Simulation summary

Calculations on petedunnite (CaZnSi2O6) (space group C2/c, No. 15) with GW (G₀W₀@r²SCAN) yield a calculated minimum direct energy gap of 7.57 eV, a Z_VBM of 0.80, a quasiparticle weight at the conduction band minimum of 0.86, a calculated Eg^SOC of 7.35 eV and a calculated lowest direct energy gap with spin–orbit effects of 7.57 eV.
Calculations on KTlNiCl6 (space group P-31c) with HSE06 yield a calculated minimum direct energy gap of 3.53 eV and a calculated Eg^SOC of 3.53 eV.
With HSE06, we obtain for gallium iridium oxide (GaIrO4) (space group I4_1md, No. 109) a calculated minimum direct energy gap of 1.29 eV.
With HSE06, we obtain for C19H12O2S2 (space group C2/c) a calculated minimum direct energy gap of 3.44 eV and a calculated Eg^SOC of 3.40 eV.
With r²SCAN+rVV10, we obtain for Na2CeUTe4 (space group P2/m) a calculated minimum direct energy gap of 0.55 eV and a calculated Eg^SOC of 0.38 eV.
With HSE06, we obtain for NaLiNb2Te4 (space group P-3m1) a calculated minimum direct energy gap of 1.15 eV, a calculated Eg^SOC of 0.80 eV and a calculated lowest direct energy gap with spin–orbit effects of 1.00 eV.
Calculations on ordered AlTeBr0.5Cl0.5 (space group Cm, No. 8) with HSE06 yield a calculated minimum direct energy gap of 3.10 eV, a calculated Eg^SOC of 2.71 eV and a calculated lowest direct energy gap with spin–orbit effects of 2.97 eV.
With HSE06, we obtain for Ca3SiO (space group Pnma, No. 62) a calculated minimum direct energy gap of 0.61 eV and a calculated Eg^SOC of 0.60 eV. When it is measured, the band gap is 0.87 eV (powder, diffuse reflectance).
Calculations on C32H32N2O3 (space group C2, No. 5) with HSE06 yield a calculated minimum direct energy gap of 4.36 eV and a calculated Eg^SOC of 4.36 eV.
Calculations on Ag3HBr4 (space group P21) with HSE06 yield a calculated minimum direct energy gap of 2.50 eV and a calculated Eg^SOC of 2.30 eV.
Calculations on ErI2Br (space group C2/m, No. 12) with HSE06 (remark: 4f levels left out) yield a calculated minimum direct energy gap of 3.79 eV, a calculated Eg^SOC of 3.60 eV and a calculated lowest direct energy gap with spin–orbit effects of 3.65 eV.
Calculations on CaCu2O4 (space group I41/amd) with r2SCAN yield a calculated minimum direct energy gap of 1.38 eV.
Calculations on thallium cobalt iron fluoride (TlCoFeF6) (space group P-1, No. 2) with HSE06 yield a calculated minimum direct energy gap of 2.78 eV and a calculated Eg^SOC of 2.76 eV.
With r²SCAN+U, we obtain for lithium neptunium molybdenum oxide (Li2NpMo2O10) (space group P-1, No. 2) a calculated minimum direct energy gap of 2.27 eV and a calculated Eg^SOC of 1.91 eV.
Calculations on thallium uranium chloride (Tl2UCl6) (space group P2_1/c, No. 14) with HSE06 yield a calculated minimum direct energy gap of 3.27 eV.
Calculations on Li3Sc2PuSe6 (space group C2/m) with HSE06 yield a calculated minimum direct energy gap of 2.14 eV.